Simulation summary

Compound & Symmetry & System & Functional & Remark & Result & observed \\
\hline
PdAu2In6 & Immm & - & r2SCAN & - & density of states within about 0.2 eV of the Fermi level 0.304 states/eV per atom & - \\
In3Ga3Se4Te2 & Cm & sheet, 2 layers & HSE06@PBE & doubtful & electron affinity 3.94 eV & - \\
AlFNaO$_4$P & C2/c & germanium-on-phosphorus substitution, 1 in 4 & LDA & doubtful: it includes the strain energy of another functional's geometry & substitution energy 5.48 eV & - \\
CaMgLa$_{2}$ & No. 99 & - & PBEsol & - & density of states within about 0.2 eV of the Fermi level 1.162 states/eV per atom; mean Fermi velocity 2.885 10⁵ m/s; shear modulus (Hill average) 15.96 GPa; Young's modulus (Hill average) 39.55 GPa; elastic constant C11 48.07 GPa; elastic constant C12 6.91 GPa & - \\
Ti3Pt5 & P4/mmm & (110) surface, 7.0 Å film & r2SCAN & doubtful & density of states within about 0.2 eV of the Fermi level 0.445 states/eV per atom & - \\
InSbSnS & R3m & Ga substituting for In, 1 in 8 & PBEsol & - & substitution energy -0.02 eV & - \\
Fe$_{3}$O$_{4}$ & No. 38 & - & r2SCAN & - & lattice constant a 9.841 Å; lattice constant b 2.781 Å; lattice constant c 9.833 Å & - \\
Sc$_{2}$Se & No. 164 & - & WC & - & density of states within about 0.4 eV of the Fermi level 1.161 states/eV per atom & - \\
Ir$_{2}$Rh$_{7}$ & No. 162 & (11$\bar{2}$0) surface, 9.3 Å thick film & HSE06 & - & calculated band gap 0.00 eV & - \\
TaIr & Pmma & W substituting for Ir (site 1 of 2), 8.33% W & r2SCAN & - & density of states within about 0.4 eV of the Fermi level 0.729 states/eV per atom & - \\
InRhO$_{3}$ perovskite & - & (100) surface, 10.8 Å thick film & HSE06 & - & mean distance to the nearest neighbour 2.014 Å; distance between the film's outermost nuclei 9.808 Å; shortest distance between two atoms 1.909 Å & - \\
Au$_{2}$InSn$_{3}$ & No. 187 & Zn-on-Sn substitution (site 4 of 4), site fraction 1/18 & r2SCAN & doubtful & density of states within about 0.4 eV of the Fermi level 0.440 states/eV per atom & - \\
CuSn$_{2}$ & No. 225 & (111) surface, 7.4 Å thick film & HSE06 & doubtful: it includes the strain energy of another functional's geometry & surface energy 0.41 J/m2 & - \\
Ca$_{2}$Pd$_{2}$Bi & - & (100) thin film, ~8 Å thick, indexed on the ordered crystal's axes, outermost Ca replaced by Ba & HSE06 & - & calculated band gap 0.00 eV & - \\
YNiSn & No. 189 & (10$\bar{1}$0) surface, 18.7 Å thick film & r²SCAN+rVV10 & - & density of states within about 0.2 eV of the Fermi level 0.534 states/eV per atom & - \\
CrRu$_{3}$ & No. 44 & (100) surface, 4.0 Å thick film & HSE06 & - & density of states within about 0.2 eV of the Fermi level 0.731 states/eV per atom & - \\
Si$_{9}$C & No. 82 & neutral F interstitial, 30-atom supercell, Si-rich conditions & PBEsol & - & defect formation energy -1.65 eV & - \\
Rb$_{2}$WClBr$_{5}$ & No. 107 & - & HSEsol & doubtful: a missing or small moment may come from starting with too little spin, or none & density of states within about 0.4 eV of the Fermi level 0.360 states/eV per atom & - \\
MgGa$_{2}$GeN$_{4}$ & No. 25 & - & PBEsol & - & mean electron mass 0.18 m_e & - \\
SrCa$_{5}$Se$_{6}$ & No. 12 & - & r²SCAN+D3(BJ) & - & volume 26.4 Å³/atom & - \\
CaPtGe & No. 14 & (001) surface, 10.5 Å thick film & r²SCAN+SOC & - & work function 3.79 eV & - \\
Rb$_{2}$SnBr$_{2}$Cl$_{4}$ & No. 139 & - & OFR2 & - & volume 29.4 Å³/atom & - \\
MgCu$_{2}$SiS$_{4}$ & No. 31 & Ta-on-Mg substitution, site fraction 1/4 & TASK & - & calculated widest gap near the Fermi level 0.975 eV; calculated gap between filled and empty levels 0.811 eV & undoped MgCu2SiS4 (Pmn21): band gap = 3.2 eV (powder, UV/Vis/NIR diffuse reflectance) \\
Mo$_{9}$Pt$_{2}$Ag & No. 10 & Nb-on-Mo substitution (site 2 of 4), site fraction 1/18 & PBEsol & - & substitution energy -0.26 eV & - \\
ordered Hf$_{0.2}$Zr$_{0.8}$Se$_{2}$ & No. 12 & neutral Se vacancy (site 3 of 5), 30 atoms/cell & r²SCAN+D3(BJ)-ATM & doubtful: the moment doesn't fit the electron count, so bands are partly filled on this k-mesh & calculated widest gap near the Fermi level 0.729 eV; calculated gap between filled and empty levels 0.000 eV & - \\
MgBiO$_{3}$ & No. 146 & Pb-on-Bi substitution (site 1 of 2), doped with 25% lead & LAK & - & net spin moment of the cell 1 μB; largest spin moment on one atom 0.186 μB & - \\
ordered GaSb$_{0.25}$As$_{0.75}$ & No. 8 & - & r2SCAN & - & mean distance from As to its 4 nearest neighbours 2.480 Å; mean distance from Sb to its 4 nearest neighbours 2.589 Å & - \\
Ga$_{5}$N$_{2}$P$_{2}$Sb & No. 160 & (11$\bar{2}$0) surface, 5.5 Å thick film & HSE06 & - & calculated smallest direct gap 0.719 eV & - \\
LaYAgZn & F-43m & (110) surface, 15.5 Å film & HSEsol & doubtful: it includes the strain energy of another functional's geometry & surface energy 1.00 J/m2 & - \\
La$_{3}$GeN & No. 127 & (100) surface, 7.0 Å thick film & r²SCAN+rVV10+SOC & - & density of states within about 0.2 eV of the Fermi level 1.232 states/eV per atom & - \\
Ba3Ti2MnO9 & P-3m1 & - & r²SCAN0 & - & calculated widest gap near the Fermi level 3.685 eV; calculated gap between filled and empty levels 3.685 eV; largest spin moment on one atom 2.851 μB & - \\
HfZrCN & No. 156 & neutral Hf-on-Zr antisite (site 2 of 3), 36-atom simulation cell, with respect to the elemental phases & PBEsol & - & defect formation energy -0.06 eV & - \\